compound  space group  case  theory  result  measured
thulium cadmium sulfide (Tm2CdS4)  Fd-3m, cubic  -  B3LYP  E_f -1.97 eV/atom  -
chromium aluminum carbide MAX phase  -  -  optB86b-vdW  K0 181 GPa  bulk modulus = 166 GPa (compression in a diamond-anvil cell)
wittichenite (Cu3BiS3)  -  single point on the r2SCAN geometry  GLLB-SC  calculated bandgap energy 2.16 eV  optical gap = 1.45 eV (approximate value)
MnGa4 intermetallic  Im-3m, cubic  -  r2SCANh  cell parameter a 5.598 Å  a = 5.596 Å (cubic PtHg4 type, 300 K, powder X-ray diffraction)
beta-magnesium molybdate  -  -  LDA  cell parameter a 10.164 Å; unit-cell edge length b 9.137 Å; unit cell dimension c 6.983 Å; interaxial angle β 107.71 deg  -
Cd3As2  I41/acd  -  RPBE  calculated bandgap energy 0.00 eV  optical gap = 0.08 eV (5 K, infrared reflectivity)
cubic lithium sulfide  -  -  r2SCAN+D4  E_f -1.52 eV/atom  formation enthalpy = -441.4 kJ/mol (298.15 K)
Pb3B3O10N  Pnma, orthorhombic  single point on the r2SCAN geometry  mBJ  calculated minimum direct energy gap 4.25 eV  -